First-principles data

Within LDA, tetragonal AlGa3As4 (P-4m2) is found to have a volume per atom of 22.2 Å^3/atom.
Within PBE, CoNiSi2 (Pmc21) is found to have a volume per atom of 12.0 Å^3/atom.
Within LDA, tetragonal Li3PSe4 (I-42m) is found to have a volume per atom of 21.4 Å^3/atom.
Within SevenNet-0+D3(BJ) (machine-learned potential), monoclinic InAlO3 (C2/m) is found to have a volume per atom of 12.0 Å^3/atom.
Within PET-OMat-S (machine-learned potential), orthorhombic W2MoSi6 (Immm) is found to have a volume per atom of 13.6 Å^3/atom.
orthorhombic TiWTa4Al18 (Cmmm) was studied in r2SCAN, where its volume per atom equals 15.5 Å^3/atom.
monoclinic Pb2Si4C5Ge (Cm) was studied in r2SCAN, where its volume per atom equals 14.2 Å^3/atom.
Within PBE, zinc-blende GaN (F-43m) is found to have a volume per atom of 11.8 Å^3/atom. Experiment gives GaN (P63mc) a volume of 11.52 Å³/atom (diffraction).
Within PBE, rhombohedral Li2TaNbO6 (R3) is found to have a volume per atom of 10.9 Å^3/atom.
orthorhombic AuInSn (Amm2) was studied in MACE-MPA-0 (machine-learned potential), where its volume per atom equals 25.5 Å^3/atom.
trigonal YSc2N3 (P-3m1) was studied in PBEsol, where its volume per atom equals 12.2 Å^3/atom.
Within vdW-DF-C09, perovskite KMgF3 (Pm-3m) is found to have a volume per atom of 12.9 Å^3/atom. When it is measured, the volume is 12.67 Å³/atom (diffraction).
Within PBEsol, cubic Ca2ZrTiO6 (Fm-3m) is found to have a volume per atom of 12.5 Å^3/atom.
tetragonal rutile SnO2 was studied in PBEsol, where its volume per atom equals 12.2 Å^3/atom. Measurements on it find a volume of 11.92 Å³/atom (diffraction).
Within LDA, beta-SiC is found to have a volume per atom of 10.1 Å^3/atom. When it is measured, the volume is 10.35 Å³/atom (diffraction).
Within r2SCAN, Si3Ge5 (P-43m) is found to have a volume per atom of 21.8 Å^3/atom.
Within PBE+D3(BJ), monoclinic HfTiS4 (P2/m) is found to have a volume per atom of 19.8 Å^3/atom.
Within r2SCAN, monoclinic Ag2Mg4Ga2Se7S (Pm) is found to have a volume per atom of 25.1 Å^3/atom.
cubic Al4Sb3As (P-43m) was studied in rSCAN, where its volume per atom equals 27.8 Å^3/atom.
orthorhombic Al2Cl3F3 (Fmmm) was studied in PBEsol, where its volume per atom equals 17.3 Å^3/atom.
Within MACE-MPA-0 (machine-learned potential), orthorhombic In2AlPAs2 (Imm2) is found to have a volume per atom of 26.2 Å^3/atom.
monoclinic HfTiO4 (C2/m) was studied in PBE, where its volume per atom equals 13.1 Å^3/atom.
2H-WSSe (P6_3mc) was studied in PET-MAD-S 1.6+D3(BJ) (machine-learned potential), where its volume per atom equals 19.2 Å^3/atom.
tetragonal TlInTe2 (I4/mcm) was studied in PET-OMat-S (machine-learned potential), where its volume per atom equals 34.9 Å^3/atom. Measurements on TlInTe2 (I4/mcm) find a volume of 32.28 Å³/atom (diffraction).